Simulation summary

Within DFT (LDA), Mo4Se3Te5 (Pm) (-3% biaxial strain in the (001) plane) is found to have a calculated E_gap of 0.61 eV.

Within LAK, an atomically thin sheet of tungsten(IV) oxide is found to have a CBM depth below vacuum of 4.90 eV.

w-BN (P63mc) (-3% uniaxial strain along [11-20], other dimensions held) was studied in DFT-PBEsol (remark: without LO-TO splitting), where its highest-frequency Γ mode without LO–TO splitting equals 1140 cm^-1. As measured, unstrained BN (hexagonal, AA' stacking, P63/mmc) has a highest zone-centre phonon of 1366 cm⁻¹ (Raman spectroscopy).

Within PBE+D3(BJ), AlB₂As₃ (P3̄m1) (at 0.5 GPa) is found to have a unit cell dimension a of 3.356 Å, a c lattice constant of 19.69 Å, a density of 4.726 g/cm³, a mean nearest-neighbor separation of 2.079 Å, a shortest center-to-vertex distance in the Al coordination polyhedron of 2.113 Å and a longest Al bond length in the first coordination shell of 2.113 Å.

CdHg₄S₅ (R3m) was studied in DFT-PBEsol, where its formation energy from the elements equals -0.27 eV atom⁻¹.

Within DFT-PBE, Y2Mn3Ge5 (Ibam) is found to have a total magnetic moment per atom of 0.08 μ_B/atom.

Within DFT-PBEsol, Ge3Si3N8 (P-6) (-2% biaxial strain in the (0001) plane) is found to have an E(ε) − E(0) of 13.37 meV per atom and a direction-averaged in-plane stress σ_ip (positive for tension) of -9.184 GPa.

WPI (P6̄m2) was studied in DFT (LDA) (remark: doubtful: it includes the strain energy of another functional's geometry), where its formation energy from the elements equals 0.13 eV atom⁻¹.

GaAl2As3 (P3m1) was studied in DFT-PBEsol, where its polycrystalline transverse sound velocity equals 3.103 km s⁻¹ and its θ_D from the mean sound velocity equals 361.9 K.

molybdic oxide (Pm3̄m) was studied in DFT-PBEsol, where its atomic volume equals 13.6 Å3/atom. Experiment gives MoO3 (Pnma) a volume of 12.69 Å³/atom (diffraction).

Ge2SeTe (P21/m) (+1.2% shear strain between [010] and [100]) was studied in rev-vdW-DF2, where its E(ε) − E(0) equals 0.605 meV per atom and its shear stress equals 0.629 GPa.

CdMnC₂O₆ (R3̄) was studied in PBE+U, where its total magnetic moment per atom equals 0.00 μ_B/atom.

NaFe2S4 (P2/m) was studied in MACE-MPA-0 (machine-learned potential), where its atomic volume equals 18.3 Å3/atom.

Pb2GaSbO6 (P4/mmm) (-2% biaxial strain in the (100) plane) was studied in PBE0@PBE, where its calculated E_gap equals 2.45 eV.

beta-trisilicon tetranitride (+2% biaxial strain in the (0001) plane, other dimensions held) was studied in PET-OMat-S+D3(BJ) (machine-learned potential), where its E(ε) − E(0) equals 14.90 meV per atom and its direction-averaged in-plane stress σ_ip (positive for tension) equals 10.97 GPa.

Within PET-OMat-S (machine-learned potential), Sr₃CuFe₂O₆ (P4/mmm) (+1.6% biaxial strain in the (001) plane) is found to have an E(ε) − E(0) of 6.095 meV per atom and a direction-averaged in-plane stress σ_ip (positive for tension) of 4.311 GPa.

Within MACE-MPA-0 (machine-learned potential), In₃AlO₆ (Cm) is found to have a formation energy from the elements of -1.99 eV atom⁻¹.

W₃Mo₂ (C2/m) (+2% biaxial strain in the (010) plane, other dimensions held) was studied in EAM (force field), where its E(ε) − E(0) equals 25.43 meV per atom and its direction-averaged in-plane stress σ_ip (positive for tension) equals 12.32 GPa.

An atomically thin sheet of indium(II) selenide (+1% biaxial strain in its plane) was studied in DFT-r2SCAN (remark: without LO-TO splitting), where its highest-frequency Γ mode without LO–TO splitting equals 226 cm^-1.

1T-PtSe2 (P-3m1) was studied in DFT (LDA) (remark: without LO-TO splitting), where its highest-frequency Γ mode without LO–TO splitting equals 218 cm^-1.

Within DFT-PBEsol, an atomically thin sheet of ZrTiS₂Se₂ (+0.5% uniaxial strain in its plane, at right angles to a shortest lattice vector) is found to have a work function Φ of 5.50 eV.

LaCoO₂Te (Pmm2) was studied in DFT-PBE, where its formation energy from the elements equals -1.65 eV atom⁻¹.

MgZn3O4 (Pmm2) (at 5 GPa) was studied in DFT-PBE, where its atomic volume equals 12.0 Å3/atom.

Within DFT-PBE, hafnium zirconate (Pmmn) (-0.8% uniaxial strain along [001]) is found to have an E(ε) − E(0) of 0.707 meV per atom and a uniaxial normal stress (compression negative) of -2.127 GPa.